Computed values

Compound & Symmetry & Case & Theory & Remark & Result & experimental value \\
\hline
ordered SnS₁.₂₅Se₀.₇₅ & R3m, No. 160 & under biaxial strain of +1.6% in the (0001) plane & LDA & doubtful & hole effective mass (harmonic mean over directions) 0.747 m_0 & - \\
PbCl2 & - & sheet, +0.5% uniaxial strain along a shortest lattice vector & HSE06 & - & calculated band gap Eg 4.04 eV & - \\
spinel CuCo₂S₄ & - & at 5 gigapascals & CHGNet 0.3.0 (machine-learned potential) & - & average volume per atom 14.6 Å³ per atom & CuCo2S4 (Fd-3m) at ambient pressure: volume 15.14 Å³/atom (diffraction) \\
YTaO₄ & P4/nbm, No. 125 & - & PBEsol & without LO-TO splitting & top zone-centre optical mode 789 cm⁻¹ & YTaO4 (M fergusonite (monoclinic)): highest zone-centre phonon 825 cm⁻¹ (Raman-active modes only, Raman spectroscopy) \\
Ga₅Al₅C₆P₂ & P3m1, No. 156 & - & MACE-MPA-0 (machine-learned potential) & without LO-TO splitting & top zone-centre optical mode 708 cm⁻¹ & - \\
defect chalcopyrite CdGa₂Se₄ & - & (001) plane strained biaxially by +4.5%, remaining dimensions unchanged & mBJ & - & hole effective mass (harmonic mean over directions) 0.709 m_0 & - \\
Li₂DyCo & P4̄3m, No. 215 & - & PBE & - & lattice constant a 6.525 Å & - \\
Fe₂PtPdNi₄ & Amm2, No. 38 & uniaxial [001] strain of -1.5% & PET-OMat-S (machine-learned potential) & - & E(ε) − E(0) 1.193 meV atom⁻¹; longitudinal stress in uniaxial tension (+) or compression (−) -2.045 GPa & - \\
BaSrTi₂O₆ & Cm, No. 8 & - & PBE & - & average volume per atom 12.9 Å³ per atom & - \\
Cr₂Si & P3̄m1, No. 164 & - & PET-OMat-S (machine-learned potential) & - & average volume per atom 12.0 Å³ per atom & - \\
antiperovskite Ca3SnO & Pm-3m & -0.75% biaxial strain in the (001) plane & optB86b-vdW & - & average volume per atom 21.8 Å³ per atom & unstrained Ca3SnO (Pm-3m): volume 22.59 Å³/atom (diffraction) \\
CuAl & Pm-3m & on the lattice of RhAl & LDA & - & average distance from each atom to its closest neighbor 2.561 Å; average distance from the Cu site to its 8 nearest neighbors 2.561 Å & - \\